{"formula": "tetragonal BiPd9Fe2", "sg": "P4/mmm, tetragonal", "xc": "r2SCAN+rVV10", "density of states within about 0.4 eV of the Fermi energy [states/eV per atom]": 0.657, "spin polarization near the Fermi level [%]": -39.97, "largest atomic spin magnetic moment [Bohr magnetons]": 3.652}
{"formula": "tetragonal YMg6Ca", "sg": "P4/mmm, tetragonal", "case": "neutral yttrium-on-magnesium antisite (site 2 of 2), 32-atom cell, chemical potentials of the pure elements", "xc": "DFT-HSE06", "remark": "doubtful: it includes the strain energy of another functional's geometry", "ΔEf [eV]": 0.3}
{"formula": "monoclinic ZrRb2Cl4Br2", "sg": "C2/m, monoclinic", "case": "(010) surface plane, film thickness 14.5 Å", "xc": "r2SCAN+SOC", "calculated energy gap [eV]": 3.5, "measured": "bulk ZrRb2Cl4Br2 (alloy, Fm-3m): optical gap 3.78 eV (optical band gap)"}
{"formula": "Ti4V3C3N4", "sg": "R3m", "xc": "PBEsol+DMFT", "largest lasting magnetic moment of any d shell in the paramagnetic regime [Bohr magnetons]": 0.607, "largest instantaneous d-shell moment m_inst [Bohr magnetons]": 1.852}